1. Ru3Al in Fm-3m: MACE-MPA-0 (machine-learned potential) volume per atom 13.9 Å³ per atom
2. Sr2CuSi in R3m, #160: MACE-MPA-0 (machine-learned potential) bulk modulus 26 GPa
3. VMoP2 in Pmc2_1, #26: PBEsol Debye temperature from elastic wave velocities 617.3 K
4. Hf6NiGe2 in P-62m, #189: PBEsol bulk modulus 140 GPa
5. ZrIrP in P-62m, #189: r²SCAN formation energy from the elements -1.19 eV per atom
6. MgInZr8Au2 in I4/mmm, #139: HSE06 volume per atom 22.0 Å³ per atom
7. LaYPd2 in P4/mmm, #123: PET-OMat-S (machine-learned potential) elastic constant C44 14.37 GPa, Poisson's ratio from the Hill-averaged bulk and shear moduli 0.382, polycrystalline longitudinal elastic wave velocity v_l 3.630 km/s, polycrystalline transverse sound velocity 1.587 km/s, Debye temperature from elastic wave velocities 186.8 K
8. copper aluminum diselenide in Pm, #6, pressure: 0.5 GPa: rVV10 unit-cell parameter a 3.924 Å, unit cell dimension b 3.924 Å, lattice parameter c 5.613 Å, density ρ 4.775 g cm⁻³, mean nearest-neighbor separation 2.503 Å [measured: CuAlSe2 (chalcopyrite, I-42d) at ambient pressure: density = 4.69 g/cm³ (298 K)]
9. Mo3TeS8 in R-3m, #166: r2SCAN+rVV10 average DOS within approximately ±0.4 eV of the Fermi level 0.462 states/eV per atom, DOS spin polarization near E_F 24.36 %, ω_max(Γ) of the simulation cell 352.8 cm^-1, maximum spin magnetic moment on a single atom 1.050 Bohr magnetons
10. CuInSiSe4 in I-4, #82: MS0 CBM effective mass 0.19 m0
11. CaMg2PdPt in Cmcm, #63: r²SCAN density ρ 6.289 g cm⁻³, mean nearest-neighbor separation 2.752 Å, unit-cell parameter a 5.895 Å, unit cell dimension b 11.86 Å, lattice parameter c 5.895 Å, mean separation ⟨d⟩ between platinum and its 5 closest neighbors 2.651 Å
12. Pd7Li in Fm-3m, #225, in the Pd7Ni lattice: PBEsol (remark: without LO-TO splitting) highest-frequency Γ mode without LO–TO splitting 349 cm^-1
13. CuGeAs2 in I-42d, #122: rVV10 average DOS within approximately ±0.4 eV of the Fermi level 0.434 states/eV per atom
14. IrInS in Pmn2_1, #31: MACE-MPA-0 (machine-learned potential) (remark: doubtful: it relaxed to a cell whose proportions differ from the given one's by over 8%) Voigt–Reuss–Hill shear modulus 31.81 GPa, VRH-averaged elastic modulus E 86.69 GPa, Poisson's ratio from the Hill-averaged bulk and shear moduli 0.363, polycrystalline longitudinal elastic wave velocity v_l 3.874 km/s, polycrystalline transverse sound velocity 1.798 km/s, Debye temperature from elastic wave velocities 225.6 K
15. HfTaNi4Si4 in Cmmm, at 10 GPa: PET-OMAD-S (machine-learned potential) (remark: without LO-TO splitting) highest-frequency Γ mode without LO–TO splitting 587 cm^-1
16. post-perovskite magnesium metagermanate, (100) in-plane biaxial strain of +0.5%: TPSS volume per atom 9.5 Å³ per atom [measured: unstrained MgGeO3 (C2/c): volume = 10.88 Å³/atom (293 K, diffraction)]
17. ordered Mg0.5Cd0.25Zn0.25O in P-4m2, #115: r²SCAN formation energy from the elements -2.11 eV per atom
18. SrPbCu2O2S2 in P3m1, #156: PBEsol+DMFT calculated electronic band gap 0.00 eV
19. Sr2Co2OSe2F2 in I4/mmm, #139, pressure: 12 GPa: r²SCAN volume per atom 13.9 Å³ per atom
20. IrPtCuAl in Pmmm, #47: AM05 formation energy from the elements -0.51 eV per atom
21. CuNbAl2 in P4/mmm, #123: LDA formation energy from the elements -0.37 eV per atom
22. ordered GeS0.25Se0.25Te0.5 in R3m, #160, pressure: 6 GPa: r²SCAN (remark: without LO-TO splitting) highest-frequency Γ mode without LO–TO splitting 246 cm^-1
23. ordered Mg0.5Cd0.5S0.5Se0.5 in P6_3mc, #186: PBEsol Debye temperature from elastic wave velocities 226.8 K
24. cadmium cyanamide in I-4m2, #119: PBEsol bulk modulus 64 GPa